Computed values

Formula	Symmetry	System	Theory	Remark	Result	measured
ordered In₀.₅Ga₀.₅Se₀.₅Te₀.₅	-	sheet, two monolayers in the same orientation, selenium above tellurium	PBE+D3(BJ)	doubtful	electron affinity (EA) 4.49 eV	-
orthorhombic IrCoSi₂	Pmc2₁	-	PBE	-	E_f -0.62 eV per atom	-
cubic Ag₂O	Fm-3m	-	PBE+D3	-	mean atomic volume 15.6 Å3/atom	Ag2O (Pn-3m): volume = 17.98 Å³/atom (diffraction)
monoclinic NbMoS₄	Cm	-	r2SCAN	doubtful	near-Fermi-level density of states (DOS, window half-width ≈ 0.4 eV) 0.408 states/eV per atom	-